{"compound": "WCl3Br", "space_group": "C2/m", "system": "at p = 2 GPa", "method": "vdW-DF-C09", "V/N [Å³/atom]": 22}
{"compound": "ordered GaTe0.5S0.5", "space_group": "R3m", "system": "-3% uniaxial strain parallel to [1-100]", "method": "rev-vdW-DF2", "V/N [Å³/atom]": 26}
{"compound": "YCuSnS3", "space_group": "P21/m", "system": "+1.5% biaxial strain in the (001) plane", "method": "r2SCAN", "V/N [Å³/atom]": 22}
{"compound": "Ta9Cu", "space_group": "Cmmm", "method": "PET-OMAD-S (machine-learned potential)", "V/N [Å³/atom]": 17}
{"compound": "CsCl-type RhIn", "system": "+1.5% uniaxial strain parallel to [111]", "experimental value": "unstrained RhIn (Pm-3m): volume = 16.32 Å³/atom (diffraction)", "method": "PBEsol", "V/N [Å³/atom]": 16}
{"compound": "ZrNbCu2Sn4", "space_group": "Cm", "method": "r2SCAN", "V/N [Å³/atom]": 19}
{"compound": "Ni4In3Sn2Sb", "space_group": "P3m1", "system": "(0001) in-plane biaxial strain of -3.6%", "method": "PBEsol", "V/N [Å³/atom]": 18}
{"compound": "Sn2ZnSSe2", "space_group": "Cmc21", "method": "r2SCAN", "V/N [Å³/atom]": 28}
{"compound": "C8H6F3NO", "space_group": "P-1", "system": "at p = 3 GPa", "experimental value": "C8H6F3NO (P-1) at ambient pressure: volume = 10.30 Å³/atom (150 K, diffraction)", "method": "r2SCAN+D3(BJ)-ATM", "V/N [Å³/atom]": 8}
{"compound": "FeBiO4", "space_group": "I41/a", "system": "at 6 GPa", "method": "r2SCAN+rVV10", "V/N [Å³/atom]": 12}
{"compound": "D019 Ti3Al", "experimental value": "volume = 16.72 Å³/atom (300 K, diffraction)", "method": "r2SCAN-L", "V/N [Å³/atom]": 16}
{"compound": "γ-MnS", "space_group": "P63mc", "system": "at 2 GPa", "experimental value": "MnS (F-43m) at ambient pressure: volume = 21.95 Å³/atom (diffraction)", "method": "PBEsol", "remark": "not the ground state", "V/N [Å³/atom]": 20}
{"compound": "TaMoAuAl5", "space_group": "Pmm2", "system": "(100) in-plane biaxial strain of +1%", "method": "HSE06", "V/N [Å³/atom]": 16}
{"compound": "CdH12TeO9", "space_group": "R3", "system": "at p = 3 GPa", "method": "HSE06", "V/N [Å³/atom]": 9}
{"compound": "Cu9InSn2", "space_group": "P-6m2", "method": "PET-OMat-S (machine-learned potential)", "V/N [Å³/atom]": 16}
{"compound": "K5Co2S4Br", "space_group": "I4mm", "method": "PET-OMat-S (machine-learned potential)", "V/N [Å³/atom]": 28}